Formula  Symmetry  System  Method  Result  experiment
MgHfPt₂Sb₂  #122  -  optB86b-vdW  energy of formation -0.82 eV per atom  -
Li₄ThGeN₄  #11  -  r²SCAN  volume 12.0 Å³ per atom  -
V₄O₉  #8  -  r²SCAN  largest atomic moment 0.96 μB; magnetisation 0.17 T; lead of parallel spins over the best other order 103 meV per magnetic atom  -
NaLiCoS₂  #156  transition: Néel  r²SCAN linear response  Curie-Weiss temperature by linear response -300 K  -
SrLa3MgAlO8  Amm2  -  r²SCAN  calculated band gap 3.20 eV  -
CdZn₃BeS₅  #1  -  GGA-PBE  calculated band gap 2.21 eV  -
CsTl₃F₄  #35  -  r²SCAN  density 7.17 g/cm³; cohesive energy 3.40 eV/atom  -
TiRuAs  #46  -  r²SCAN+rVV10  energy of formation -0.81 eV per atom  -
UAsS  P4/nmm  -  r²SCAN  volume 21.4 Å³ per atom  volume 20.18 Å³/atom (diffraction)
Li₉CuO₂(O₂)₄  #12  -  GGA-PBE  net moment 0.00 μB per atom  -
Mn₄Rh₄PdSb  #12  -  r²SCAN+rVV10  calculated band gap 0.00 eV  -
ZnNiMn2O6  R3  -  GGA-PBE  density 5.62 g/cm³; energy above competing phases 16 meV/atom; cohesive energy 4.70 eV/atom  -
Li₄Ba₅Cd₂S₉  #160  -  GGA-PBEsol  density 4.00 g/cm³  -
YSc₂Te₂Br₅  #2  -  r²SCAN+D4  mass that the first step gives off as Br 4.8 %  -
KLaS₂  #166  -  r²SCAN+rVV10  net moment 0.00 μB per atom  -
LiMnFeF₆  #146  -  r²SCAN+U  volume 12.0 Å³ per atom  -
K₂HAsO₄  #4  -  r²SCAN  energy of formation -1.70 eV per atom  -
Ce2Ru5Si4  Fmmm  -  r²SCAN  volume 17.1 Å³ per atom  -
Hf₂Pt₃  #139  -  r²SCAN  bulk modulus 201 GPa  -
Ag₂FeO₄  #227  -  r²SCAN  net moment 0.00 μB per atom  -
MoNi₈  #139  -  GGA-PBE  volume 11.3 Å³ per atom  -
LiEuSb  #62  -  r²SCAN+rVV10  volume 25.6 Å³ per atom  -
LiZn₂InSe₄  #7  -  G0W0@r²SCAN  calculated excess of the least direct gap over the band gap by G0W0, before the exciton 0.00 eV  -
BaBeF₄  #88  -  r²SCAN  volume 14.0 Å³ per atom  BaBeF4 (Pnma): volume 13.59 Å³/atom (diffraction)